Calculated properties

[B3PW91] rock-salt barium selenide in Fm-3m: theoretical lowest direct bandgap = 3.502 eV; vs measured: smallest direct gap 3.66 eV (NaCl structure, 2 K, at X)
[PET-OMAD-S (machine-learned potential)] LaInGe in P63/mmc (remark: without LO-TO splitting): ω_max(Γ) = 217 cm^-1
[DFT-PBE] TaNbMoP3 in P-6: D(E) averaged from about 0.2 eV below to about 0.2 eV above EF = 0.423 states/eV per atom
[DFT-PBEsol] Pd2CuIn in P3m1: D(E) averaged from about 0.2 eV below to about 0.2 eV above EF = 0.475 states/eV per atom, mean Fermi velocity ⟨vF⟩ = 5.502 10⁵ m/s, isotropic shear modulus μ (Hill approximation) = 39.96 GPa, Young's modulus (Voigt–Reuss–Hill average) = 109.4 GPa, elastic stiffness constant C11 = 169.5 GPa, elastic stiffness constant C12 = 116.5 GPa
[DFT-PBEsol] InTe in Fm-3m, -3% biaxial strain in the (111) plane: ρ(300 K) = 16.8 μΩ cm
[DFT-PBEsol] Zr3TiN4 in Pm-3m: ΔEf = -1.91 eV/atom
[RPBE] zinc-blende cadmium selenide in F-43m: average volume per atom = 31.1 Å3/atom; vs measured: CdSe (P63mc): volume 28.05 Å³/atom (diffraction)
[PBE0] rhombohedral germanium monoselenide (remark: doubtful: the step to a band edge, which was taken from another method's bands, may not hold here): theoretical band gap = 1.04 eV; vs measured: GeSe (Pnma): band gap 1.08 eV (indirect)